Simulation summary

When Fe2GaSi (Fm-3m) is calculated with r²SCAN (remark: the magnetic order is undecided), the total magnetic moment per atom is 0.00 μB/atom.

When ilmenite (FeTiO3) is calculated with HSE, the total magnetic moment per atom is 0.00 μB/atom.

When CdBe2Se3 (Fdd2) is calculated with r²SCAN, the total magnetic moment per atom is 0.00 μB/atom.

When ZrSe2Cl2 (C2/m) is calculated with r²SCAN+rVV10, the total magnetic moment per atom is 0.00 μB/atom.

We ran r²SCAN on CrFe3As4 (Pm) and found that its total magnetic moment per atom is 0.00 μB/atom.

When Zr2Se3 (C2/m) is calculated with r²SCAN+rVV10, the total magnetic moment per atom is 0.00 μB/atom.

When NaBiO2 (C2/c) is calculated with r²SCAN, the total magnetic moment per atom is 0.00 μB/atom.

When Ba3P6O6N8 (P-3) is calculated with r²SCAN, the total magnetic moment per atom is 0.00 μB/atom.

When delafossite CuFeO2 (R-3m) is calculated with r²SCAN+U+rVV10, the total magnetic moment per atom is 0.00 μB/atom. Experiment gives CuFeO2 (R-3m) a saturation moment per atom of 1.25 μB (delafossite, rhombohedral, powder, in a saturating field, 8 K, pulsed-field magnetization).

When Y4Zr3O12 (P-1) is calculated with r²SCAN, the total magnetic moment per atom is 0.00 μB/atom.

We ran r²SCAN on MnAl6 (Cmcm) and found that its total magnetic moment per atom is 0.00 μB/atom.

We ran optB86b-vdW on Ga2GeSe (I-42d) and found that its total magnetic moment per atom is 0.00 μB/atom.

We ran r²SCAN on TiW7 (P4/mmm) and found that its total magnetic moment per atom is 0.00 μB/atom.

When TiIrSi (Pnma) is calculated with r²SCAN, the total magnetic moment per atom is 0.00 μB/atom.

When Al(SeH)Se (Pm) is calculated with r²SCAN, the total magnetic moment per atom is 0.00 μB/atom.

We ran r²SCAN on MoNi4As2 (P42/mnm) and found that its total magnetic moment per atom is 0.00 μB/atom.

When CaCu2Sn2 (C2/m) is calculated with r²SCAN, the total magnetic moment per atom is 0.00 μB/atom.

We ran r²SCAN on Fe5SiB2 (I4/mcm) and found that its total magnetic moment per atom is 1.41 μB/atom. When it is measured, the saturation moment per atom is 1.169 μB (tetragonal Cr5B3-type, powder, 10 K, M(H) magnetisation).

We ran r²SCAN on K2Ga3 (I4/mmm) and found that its total magnetic moment per atom is 0.00 μB/atom.

When Ti3PtN (Pm-3m) is calculated with r²SCAN, the total magnetic moment per atom is 0.00 μB/atom.

We ran r²SCAN on Lu3Os4Si13 (Pm-3n) and found that its total magnetic moment per atom is 0.00 μB/atom.

We ran r²SCAN on MgSbF5 (P21/c) and found that its total magnetic moment per atom is 0.00 μB/atom.

We ran r²SCAN on Fe3Zn2 (R-3m) and found that its total magnetic moment per atom is 0.00 μB/atom.

We ran r²SCAN on PrPd2P2 (I4/mmm) (remark: 4f moments left out) and found that its total magnetic moment per atom is 0.00 μB/atom. In the lab, it shows a saturation moment per atom of 0.42 μB (ThCr2Si2-type tetragonal, single crystal, 2 K, SQUID magnetization).

We ran r²SCAN on Mo3Co3C (Fd-3m) and found that its total magnetic moment per atom is 0.83 μB/atom.

We ran r²SCAN on Y4Al2O9 (P21/c) and found that its total magnetic moment per atom is 0.00 μB/atom.

We ran r²SCAN on TiTa2O6 (P42/mnm) and found that its total magnetic moment per atom is 0.00 μB/atom.

When TiIrO4 (Cmmm) is calculated with r²SCAN, the total magnetic moment per atom is 0.00 μB/atom.

We ran r²SCAN on SrAg3Sb2 (C2/m) and found that its total magnetic moment per atom is 0.00 μB/atom.

When Ag6VF12 (R-3) is calculated with r²SCAN (remark: the magnetic order is undecided), the total magnetic moment per atom is 0.05 μB/atom.

When K2SnSe3 (P21/c) is calculated with r²SCAN+rVV10, the total magnetic moment per atom is 0.00 μB/atom.

We ran r²SCAN+rVV10 on Ag2CdGeTe2Se2 (C2) and found that its total magnetic moment per atom is 0.00 μB/atom.